First-principles data

Measurements on SnS0.75Se0.25 (alloy, orthorhombic, Pnma) find a smallest direct gap of 1.2 eV (film, UV-Vis transmission). TASK gives Sn$_{4}$S$_{3}$Se (space group No. 25) a theoretical band gap of 0.82 eV. PET-OMAD-S (machine-learned potential) predicts that CdBe4S3Te2 (space group Imm2) has a bulk modulus of 70 GPa. MACE-MPA-0 (machine-learned potential) gives Ca$_{2}$Cu$_{2}$Zn (space group No. 71) a bulk modulus of 42 GPa. LAK predicts that Ni$_{3}$CuAl$_{6}$ (space group No. 156) has a density of states within about 0.2 eV of the Fermi level of 0.225 states/eV per atom. GGA-PBEsol gives LiBa4Bi3O12 (space group Im-3m) (on the lattice of LiBa4Ta3O12) a median energy of the optical transitions of 7.253 eV. r2SCAN-L predicts that A15 Cr$_{3}$Pt has a theoretical band gap of 0.00 eV. r²SCAN predicts that Lu$_{2}$Co$_{2}$O$_{3}$Se$_{2}$ (space group No. 139) (remark: not the ground state; doubtful) has a formation energy of -2.11 eV per atom. PET-OMAD-S (machine-learned potential) predicts that Ga$_{6}$AlN$_{2}$As$_{5}$ (space group No. 8) (uniaxially strained by -3.6% along [010]) has an energy relative to the unstrained cell of 9.251 meV/atom and a uniaxial stress, positive in tension of -4.404 GPa.